Q: What does PBEsol give for NaBiTe2 in I4_1/amd, No. 141?
A: The V/N is 32 Å3/atom.

Task: estimate the r2SCAN result for CdZn3Se2Te2 in P3m1, No. 156.
Answer: V/N 27 Å3/atom

Task: estimate the PBEsol result for NbReP2 in Pmm2, No. 25.
Answer: V/N 15 Å3/atom

Task: estimate the r2SCAN result for cubic Laves phase SrPd2 in Fd-3m.
Answer: V/N 20 Å3/atom
In experiments on it, the volume is 19.77 Å³/atom (diffraction).

Q: What does PET-OMat-S (machine-learned potential) give for Cs2Pb2Br3Cl3 in R-3m (2 + 2 superlattice)?
A: The V/N is 40 Å3/atom.

Task: estimate the PET-OMAD-S (machine-learned potential) result for HfTiZr2N4 in P-6m2, No. 187 (1 + 1 superlattice).
Answer: V/N 11 Å3/atom

Task: estimate the PBE result for VSiC2 in P63mc.
Answer: V/N 11 Å3/atom

Q: What does PBE give for VCrMo2N4 in P-3m1 (1 + 1 superlattice) (remark: doubtful)?
A: The V/N is 9 Å3/atom.

Task: estimate the r2SCAN result for ordered NbAs0.5P0.5 in Pmm2, No. 25 (1 + 1 superlattice).
Answer: V/N 17 Å3/atom

Q: What does LDA give for ZnSnO2 in P4mm (1 + 1 superlattice)?
A: The V/N is 16 Å3/atom.

Task: estimate the PET-OMAD-S (machine-learned potential) result for WRe3 in P-6m2.
Answer: V/N 15 Å3/atom

Q: What does GFN1-xTB (tight binding) give for ordered AlP0.5As0.5 in P-4m2, No. 115?
A: The V/N is 21 Å3/atom.